Task: estimate the HSE06 result for a Pb atom occupying a Bi lattice site (PbBi) (site 2 of 2) in a sheet of Bi2InSbS2Te4 (1/4 substitution).
Answer: electron work function 5.65 eV

Task: estimate the r2SCAN result for barium niobium ruthenium oxide (Ba2NbRuO6) (Fm-3m) (remark: doubtful).
Answer: N(E) within ~0.4 eV of EF 0.271 states/eV per atom and spin polarization near the Fermi level -89.77 %

Task: estimate the PET-OMAD-S (machine-learned potential) result for a Ta atom occupying a Zr lattice site (TaZr) in intermetallic HfZrMo4 (F-43m) (1/4 substitution).
Answer: energy of substitution 0.47 eV

Task: estimate the PBEsol result for the (100) surface of sodium zinc antimonide (NaZnSb) (P4/nmm) (d_slab = 11.0 Å).
Answer: N(E) within ~0.2 eV of EF 0.077 states/eV per atom

Q: What does LDA give for zirconium tin selenide (ZrSnSe4) (P2/m) (remark: without LO-TO splitting)?
A: The highest-frequency Γ mode without LO–TO splitting is 248 cm-1.

Q: What does PBEsol give for a F atom occupying an O lattice site (FO) (site 1 of 3) in scandium lutetium aluminum oxide (ScLuAl2O6) (P-3m1) (1/18 substitution) (remark: doubtful: it includes the strain energy of another functional's geometry)?
A: The energy of substitution is 1.66 eV.

Q: What does MACE-MPA-0 (machine-learned potential) give for lithium tantalum niobium oxide (Li2TaNbO6) (Amm2)?
A: The Voigt–Reuss–Hill shear modulus is 16.62 GPa, the Young's modulus (Voigt–Reuss–Hill average) is 45.87 GPa, the ν_VRH is 0.380, the longitudinal wave velocity of the polycrystalline aggregate is 4.446 km s⁻¹, the vt (polycrystal) is 1.958 km s⁻¹ and the Debye temperature ΘD from the average sound velocity is 268.7 K.

Q: What does PBE give for Ga3PN2 (Cmc21)?
A: The average distance between N and its 4 nearest neighbours is 2.001 angstrom.

Task: estimate the PBE result for a La atom occupying a Hf lattice site (LaHf) (site 2 of 2) in Hf2GeSiO8 (C2) (1/4 substitution) (remark: doubtful: it relaxed to a cell whose proportions differ from the given one's by over 8%).
Answer: net spin magnetisation per cell 0.999 μB and highest spin moment of any atom 0.169 μB

Q: What does r2SCAN+rVV10 give for the (010) marcasite-type nickel diantimonide surface (d_slab = 6.3 Å)?
A: The surface energy per unit area is 1.14 J/m².

Q: What does EAM (force field) give for the (11-20) intermetallic NiAgAl2 surface (R3m) (d_slab = 7.1 Å)?
A: The surface energy per unit area is 1.18 J/m².

Task: estimate the PBE result for CdMgMoWO8 (P2).
Answer: V/N 12.1 Å^3/atom

Task: estimate the PBE result for the (11-20) surface of indium aluminum phosphide (In4AlP5) (R3m) (d_slab = 8.3 Å).
Answer: average nearest-neighbor distance 2.494 angstrom, distance between the top and bottom atomic planes of the slab 6.870 angstrom and minimum atomic pair distance r_min 2.339 angstrom

Task: estimate the PBE result for the (110) surface of HfNbCN (P4/mmm) (9.0 Å film).
Answer: N(E) within ~0.2 eV of EF 0.479 states/eV per atom

Q: What does HSE06@PBE give for the (110) surface of niobium nitride (NbN) (I41md) (d_slab = 7.2 Å)?
A: The EA is 2.35 eV.

Q: What does PBE give for a neutral missing Al atom (VAl) in gallium aluminum oxide (GaAlO3) (R-3) (40 atoms per supercell)?
A: The net spin magnetisation per cell is 3 μB and the highest spin moment of any atom is 0.388 μB.

Task: estimate the r2SCAN result for tantalum niobium tungsten silicide (TaNbW2Si8) (P-1).
Answer: N(E) within ~0.4 eV of EF 0.234 states/eV per atom, Voigt–Reuss–Hill shear modulus 176.1 GPa, Young's modulus (Voigt–Reuss–Hill average) 411.9 GPa, TaWSi4–NbWSi4 mixing energy (C2/m endmembers as reference) -0.202 meV/atom, ν_VRH 0.170 and longitudinal wave velocity of the polycrystalline aggregate 7.182 km s⁻¹

Task: estimate the r2SCAN result for the (010) surface of aluminum gallium arsenide (AlGaAs2) (Cm) (d_slab = 17.9 Å).
Answer: EA 3.79 eV

Q: What does PBEsol give for the (11-20) surface of magnesium zinc oxide (MgZnO2) (P3m1) (d_slab = 9.8 Å)?
A: The computed minimum direct band gap is 2.073 eV.
Experiment gives MgZnO2 (alloy, P63mc) a band gap of 4.5 eV (film).

Q: What does rVV10 give for an In atom occupying a Hg lattice site (InHg) (next to 3 S and 1 Te) in Hg3S2Te (P3m1) (1/12 substitution)?
A: The computed energy gap between occupied and unoccupied states is 0.000 eV.

Task: estimate the PBEsol result for the (010) surface of magnesium nickel carbide (Mg3NiC4) (Immm) (d_slab = 10.8 Å).
Answer: electron work function 3.86 eV

Q: What does PET-OMAD-S (machine-learned potential) give for the (11-20) surface of strontium indium aluminum antimonide (SrInAl2Sb) (P3m1) (d_slab = 4.5 Å)?
A: The surface energy per unit area is 0.53 J/m².

Q: What does PBE give for Ba2SbVO6 (Pm)?
A: The average distance between Ba and its 7 nearest neighbours is 2.788 angstrom.

Task: estimate the PBE result for the (10-10) surface of tantalum nitride (TaN) (P63/mmc) (d_slab = 7.5 Å).
Answer: electron work function 4.35 eV
Experiment gives TaN (phase not stated) a work function of 4.3 eV (film, approximate, gate metal).